When alpha-Ti [P6<sub>3</sub>/mmc] is calculated with PBE, the volume is 17.4 Å³/atom. As measured, it has a volume of 17.66 Å³/atom (diffraction).
When AlC<sub>4</sub>Hf<sub>6</sub>Si [P-6m2] is calculated with revPBE, the volume is 15.3 Å³/atom.